DFT results

Q: What does hybrid DFT (HSE06) give for Cr1 Si1 in P6$_{3}$/mmc (moments aligned ferromagnetically)?
A: The magnetic moment per atom is 1.1 μB per atom.

Q: What does rVV10 give for Co1 Fe2 Ni1 in Fm$\bar{3}$m (under 12 GPa)?
A: The magnetic moment per atom is 1.9 μB per atom.

Task: estimate the DFT (PBE) result for Fe1 Ni1 Pd1 Pt1 in Pmmm.
Answer: magnetic moment per atom 1.2 μB per atom

Q: What does DFT (r2SCAN) give for Co3 Fe4 Rh1 in P4/mmm?
A: The magnetic moment per atom is 2.3 μB per atom.

Q: What does DFT (PBEsol) give for La1 Lu1 Ni2 O6 in Imm2 (moments aligned ferromagnetically)?
A: The magnetic moment per atom is 0.1 μB per atom.

Task: estimate the DFT (r2SCAN) result for calcium-ferrite-type NaCr$_{2}$O$_{4}$.
Answer: magnetic moment per atom 0.7 μB per atom

Q: What does DFT (PBE) give for Bi2FeAlO6 in P4/mmm (at 12 GPa) (remark: doubtful)?
A: The magnetic moment per atom is 0.2 μB per atom.

Q: What does DFT (PBEsol) give for Co1 Fe4 Ni4 Pt1 in Pm (+4.5% (001) biaxial strain)?
A: The magnetic moment per atom is 1.6 μB per atom.

Q: What does DFT (PBEsol) give for MnTaNbO6 in P42nm (on the lattice of MgTaNbO6)?
A: The magnetic moment per atom is 0.6 μB per atom.

Task: estimate the PW91 result for Li2 Ni1 O4 Zr1 in C2/m (ε = -2.4% along [010], all other strain components zero).
Answer: magnetic moment per atom 0.2 μB per atom

Q: What does PBE+U give for Mg1 Mn1 O8 Ru3 in P6$_{3}$mc?
A: The magnetic moment per atom is 0.0 μB per atom.

Task: estimate the DFT (PBE) result for FeCoPt2 in Fm-3m (remark: not the ground state).
Answer: magnetic moment per atom 1.4 μB per atom

Task: estimate the revPBE result for Cr1 Te4 W1 in P$\bar{6}$m2.
Answer: magnetic moment per atom 0.3 μB per atom

Q: What does DFT (r2SCAN) give for Be3 Ti1 in R$\bar{3}$m (uniaxial [11$\bar{2}$0] strain of +2.4%)?
A: The magnetic moment per atom is 0.2 μB per atom.

Task: estimate the DFT (r2SCAN) result for Fe1 Mn1 Pt6 in P4/mmm.
Answer: magnetic moment per atom 1.2 μB per atom

Q: What does hybrid DFT (HSE06) give for F1 Fe1 O3 Sr2 in P4/nmm ((001)-plane biaxial strain: +1%, cell clamped out of plane)?
A: The magnetic moment per atom is 0.7 μB per atom.

Task: estimate the DFT (r2SCAN) result for Li2 O12 Tl1 V6 in P$\bar{3}$.
Answer: magnetic moment per atom 0.4 μB per atom

Q: What does PBEsol+U give for rutile-type CoF$_{2}$ (-3.6% (001) biaxial strain)?
A: The magnetic moment per atom is 0.0 μB per atom.

Experiment gives unstrained Gd1 Ge2 Ru2 (I4/mmm) a saturation moment per atom of 1.4 μB (in a saturating field, 2 K, vibrating-sample magnetometry).
Task: estimate the r²SCAN+rVV10 result for Gd1 Ge2 Ru2 in I4/mmm (+0.5% (001) biaxial strain).
Answer: magnetic moment per atom 1.4 μB per atom

Q: What does DFT-LDA give for Ag1 Co2 Cu2 in R3m?
A: The magnetic moment per atom is 0.7 μB per atom.

Q: What does DFT (PBE) give for Cr1 Se2 V1 in C2/m (+1% (001) biaxial strain)?
A: The magnetic moment per atom is 0.0 μB per atom.

Task: estimate the r²SCAN+D3(BJ) result for Au1 Nd1 Sn1 in P6$_{3}$mc.
Answer: magnetic moment per atom 1.1 μB per atom

Q: What does DFT (PBE) give for Fe1 Te2 in P6$_{3}$/mmc?
A: The magnetic moment per atom is 0.6 μB per atom.

Task: estimate the DFT (PBEsol) result for Co2 Ni4 Pd1 Pt1 in Pmmm.
Answer: magnetic moment per atom 0.9 μB per atom

In the lab, HoN (Fm-3m) shows a saturation moment per atom of 4.6 μB (0 K).
Q: What does WC give for rock-salt HoN?
A: The magnetic moment per atom is 2.0 μB per atom.

Q: What does DFT (PBE) give for MnSnAs in Fddd?
A: The magnetic moment per atom is 0.8 μB per atom.

Q: What does DFT (PBE) give for As2 Co1 Li2 Mn1 in P$\bar{4}$m2 (uniaxial [100] strain of -1.6%) (remark: doubtful)?
A: The magnetic moment per atom is 0.3 μB per atom.

Q: What does DFT (PBE) give for Cu4 Ni3 in C2/m (uniaxial [010] strain of +1.5%)?
A: The magnetic moment per atom is 0.0 μB per atom.

Task: estimate the DFT (r2SCAN) result for Fe4 Sr1 Zr1 in F$\bar{4}$3m (under 16 GPa).
Answer: magnetic moment per atom 1.2 μB per atom

Task: estimate the DFT (PBE) result for Co5 Cu1 in P$\bar{6}$m2 (+3% (0001) biaxial strain).
Answer: magnetic moment per atom 1.3 μB per atom

Measurements on Co (P63/mmc) find a saturation moment per atom of 1.72 μB (single crystal, Magnetization curves down to 2.4 K).
Task: estimate the DFT-LDA result for Co in Fd$\bar{3}$m (remark: doubtful).
Answer: magnetic moment per atom 1.5 μB per atom

Task: estimate the DFT (r2SCAN) result for Mn1 Se1 in Pmc2$_{1}$ (uniaxial [100] strain of -3%).
Answer: magnetic moment per atom 0.0 μB per atom